At the DFT-r2SCAN level, Li8AlN in P3m1 shows a volume per atom of 18.7 Å3/atom.
According to DFT-r2SCAN, Rb₃BaMgSn in P4/nmm has a volumetric mass density of 2.38 g/cc and an E_coh of 1.85 eV/atom.
According to DFT-HSE06, Bi2Al4O9 in Pbam has a computed smallest direct gap of 4.09 eV and a computed SOC-corrected band gap of 3.92 eV.
At the DFT-r2SCAN level, LiLa₂CuO₄ in P4/mmm shows an electronic dielectric constant of 5.20, a lowest optical phonon frequency of 70 cm-1 and a highest optical phonon frequency for q → 0 including the nonanalytic term of 738 cm-1.
According to DD-r2SCANH, scandium carbodiimide in P6₃/mcm has a DD-r2SCANH minimum direct gap minus fundamental gap of 0.08 eV.
According to r2SCAN+rVV10, CaLu2Te2Br4 in C2/m has a m_h* along the heaviest direction of 21.51 m₀, a vertical energy spacing from the valence band edge to the next band below of 0.57 eV, a minimum interband spacing to the next-higher band over near-edge electron states of 0.34 eV, a smallest energy separation to the next band among states near the valence band maximum of 0.36 eV, a smallest effective mass of holes parallel to the layers of 0.24 m₀ and an in-plane hole effective mass anisotropy (max/min) of 9.9.
At the DFT-r2SCAN level, Re₃Pd in P6₃/mmc shows a ΔH_f of -0.06 eV/atom.
At the DFT-r2SCAN level, Rb₂LiSeI in P4/nmm shows a computed energy gap of 2.88 eV.
According to DFT-r2SCAN, sodium tellurate(VI) in Imma has a volumetric mass density of 4.07 g/cc, an energy relative to the most stable decomposition products of 65 meV per atom and an E_coh of 3.75 eV/atom. Experimentally, Na2TeO4 (orthorhombic, Pbcn) has a density of 4.28 g/cm³ (measured density).
At the PBEsol, quasi-harmonic to first order level, Sc₄Re₅Al₃ in P6̄m2 shows a direction-averaged linear CTE at room temperature from PBEsol of 6.7 ppm/K, an average linear thermal expansion coefficient from 300 to 1000 K calculated with PBEsol of 7.1 ppm/K, a GGA-PBEsol mean Grüneisen coefficient at room temperature of 1.39 and a PBEsol temperature derivative of pressure at constant volume at room temperature of 3.18 MPa/K.
At the r2SCAN+rVV10 level, Ba₂HgBi₂ in Immm shows a ΔH_f of -0.86 eV/atom.
At the the learned potential PET-MAD, at its own relaxed structure and not DFT's level, Li₈BaPd in Fm3̄m shows a volume after relaxation with a machine learning potential of 25.37 Å3/atom, a MLIP formation energy (MLIP-relaxed structures) of -0.083 eV/atom and a ΔE_MLIP vs. competing phases (all phases MLIP-relaxed) of 46 meV per atom.
According to r2SCAN, from the optical spectrum, AcTeSe in P4/nmm has a free-carrier plasma energy of 5.00 eV.
According to DFT-r2SCAN, KTaOCl₃ in P2/m has a volume per atom of 25.5 Å3/atom.
At the r2SCAN, harmonic level, LiLuO₂ in I4₁/amd shows a r2SCAN frequency of the lowest optical mode at Γ (negative values denote imaginary frequencies) of 121 cm-1, a max. phonon frequency at q = 0 (r2SCAN, without NAC) of 525 cm-1, a r2SCAN frequency of the softest cell-doubling mode (imaginary shown as negative) of 65 cm-1, a r2SCAN imaginary soft-mode frequency (most negative value, 0 if none) of 0 cm-1, an ω_max (r2SCAN) of 695 cm-1 and a r²SCAN mean phonon frequency of 299 cm-1.
At the r2SCAN+rVV10 level, Cu₂ZrCl₆ in R3̄ shows a volumetric mass density of 3.52 g/cc, an energy relative to the most stable decomposition products of 16 meV per atom and an E_coh of 3.92 eV/atom.
At the DFT-HSE06 level, BiInSe3 in R3m shows a computed energy gap of 1.35 eV. In experiments on BiInSe3 (alloy, R-3m), the band gap is 0.85 eV (film, optical).
According to DFT-r2SCAN, La3HoO4Te2 in Amm2 (temperature: 300) has a r2SCAN Boltzmann-transport lattice thermal conductivity κ_l along the best-conducting direction at room temperature of 4.77 W/mK, a direction-averaged phonon thermal conductivity of the isotopically pure crystal at room temperature from the Boltzmann transport equation with r2SCAN of 3.79 W/mK, a Γ_4ph/Γ_total of heat-carrying phonons at room temperature (r2SCAN, BTE) of 8 %, a κ-weighted median phonon MFP (r2SCAN, BTE, 300 K) of 13.9 nm, a κ_L along a at room temperature (BTE, r2SCAN) of 4.77 W/mK and a b-axis lattice thermal conductivity at room temperature from the Boltzmann transport equation with r2SCAN of 4.67 W/mK.
According to DFT-r2SCAN, RaPd(CN2)2 in P4/m has a volume per atom of 16.4 Å3/atom.
At the DFT-r2SCAN level, LaZnPO in P4/nmm (temperature: 300) shows a r2SCAN Boltzmann-transport lattice thermal conductivity κ_l along the best-conducting direction at room temperature of 9.84 W/mK, a smallest principal value of the lattice thermal conductivity tensor at room temperature calculated with the r²SCAN functional of 3.40 W/mK, a κ_ph anisotropy (most conductive over least conductive direction) at room temperature in r2SCAN of 2.9, a direction-averaged phonon thermal conductivity of the isotopically pure crystal at room temperature from the Boltzmann transport equation with r2SCAN of 7.80 W/mK, a mean relative phonon linewidth at room temperature (r2SCAN) of 2.0 % and a ratio of coherence conductivity κ_c to total lattice thermal conductivity κ_L at room temperature (BTE with the r2SCAN functional) of 2 %.
According to DFT-r2SCAN, V₃Fe₃C in Fd3̄m has a largest site-resolved magnetic moment of 2.50 Bohr magnetons, a magnetic polarization J of 0.67 T, an abs(P(E_F)) of 6 % and an energy by which FM order is favored over the best competing order of 90 meV per magnetic atom.
According to DFT-r2SCAN, MgAlB₄ in P6/mmm has a volume per atom of 8.9 Å3/atom.
At the r2SCAN+rVV10 level, BaZn₂Sn₂ in P4/nmm shows a net magnetization of 0.00 Bohr magnetons per atom.
At the r2SCAN, of the electrons alone, at long wavelengths level, dirubidium tungstate in C2/m shows an optical refractive index of 1.594 and a Δn of 0.011.
At the r2SCAN+rVV10 with independent particles and HSE06's gap level, KAuS₂ in C2/m shows a high-frequency dielectric constant ε_∞ in the independent-particle approximation of 5.75, a spread in the absorption edge across light polarizations of 2.34 eV, a maximum theoretical power conversion efficiency (PCE) of a solar absorber layer 500 nm thick of 6.7 % and an absorption coefficient at 589 nm of 0.00 per μm.
According to an independent-particle absorption spectrum (r2SCAN+rVV10, shifted to HSE06's gap), RbAuS in Cmcm (gap: HSE06, wavelength: 589, thickness: 500) has an Abbe number of 14.0.
According to r2SCAN+rVV10, ZrSiTe in P4/nmm has a volumetric mass density of 6.12 g/cc, an energy relative to the most stable decomposition products of -46 meV per atom, an E_coh of 5.35 eV/atom and a total DOS at the Fermi energy of 0.21 per eV per atom. Experiment gives it a density of 6.309 g/cm³ (tetragonal, X-ray density from lattice parameters).
At the DFT-r2SCAN level, calcium fluosilicate in R3̄ shows an electronic dielectric constant of 1.88, a lowest Γ-point optical vibrational wavenumber of 80 cm-1 and a highest optical phonon frequency for q → 0 including the nonanalytic term of 847 cm-1.
At the r2SCAN+rVV10 level, zinc-blende CuCl in F-43m (remark: or more) shows an energy separation to the next conduction band at the CBM of 5.00 eV and a minimum interband spacing to the next-higher band over near-edge electron states of 5.00 eV.
At the DFT-r2SCAN level, Sc5Zr3In4N4 in P3m1 shows a ΔH_f of -1.31 eV/atom.
At the DFT-r2SCAN level, LuZrTc₄ in P6₃mc shows a net magnetization of 0.00 Bohr magnetons per atom.
At the DFT-HSE06 level, CsMoO₂F₃ in Imma shows a computed energy gap of 5.29 eV.